DFT results

When Au (Fm-3m) is measured, the volume is 16.96 Å³/atom (diffraction). According to MS2, Au has an atomic volume of 17 Å³/atom.

According to SevenNet-0+D3(BJ) (machine-learned potential), FeTeSe (space group Pmn21) has an atomic volume of 18 Å³/atom.

Measurements on FeAl (Pm-3m) find a volume of 12.32 Å³/atom (diffraction). According to PBEsol, B2 FeAl has an atomic volume of 12 Å³/atom.

At the PBEsol level, InGaTe₅ (space group I4̄) shows an atomic volume of 32 Å³/atom.